Calculated properties

[DFT-PBEsol] Co2CdSi (P4/mmm), (110) surface, 7.9 Å film (remark: doubtful: it includes the strain energy of another functional's geometry): γ_surf = 1.9 J m-2
[PW91] ordered Mg0.25Zn0.75O (P3m1), Cu_Mg defect, 1 of 4 replaced: cell spin magnetic moment = 1 Bohr magnetons, largest on-site spin moment = 0.576 Bohr magnetons
[PBE+D3(BJ)] berndtite (SnS2) (P-3m1), Li_i (q = 0) defect, 27-site supercell: calculated largest energy gap near the Fermi level = 1.209 eV, calculated E_gap (HOMO-LUMO) = 0.000 eV; vs measured: undoped SnS2 (P-3m1): band gap 2.17 eV
[DFT-PBEsol] ordered CoSi0.25Ge0.75 (Cm), (010) surface plane, t_film = 9.1 Å: γ_surf = 2.0 J m-2
[DFT-PBE] Al1 Sb1, (110) surface plane, t_film = 6.6 Å (remark: doubtful: it includes the strain energy of another functional's geometry): γ_surf = 0.6 J m-2
[DFT-PBEsol] Cd1 S3 Sn1 (R32), Hf_Sn defect, 1 of 6 replaced: unit-cell parameter a = 6.588 Å, lattice parameter c = 17.49 Å, average distance from the impurity site to the 6 nearest atoms = 2.540 Å, lattice volume change on a per-atom basis = -0.378 %
[DFT (LDA)] S1 Sc1, thin (110)-oriented layer, about 9 Å thick, with lanthanum in place of the outermost scandium: workfunction = 2.6 eV
[HSE06@PBE] rutile-type ZrO2: calculated lowest direct bandgap = 5.536 eV; vs measured: ZrO2 (monoclinic, P21/c): smallest direct gap 5.3 eV (electron energy loss spectroscopy)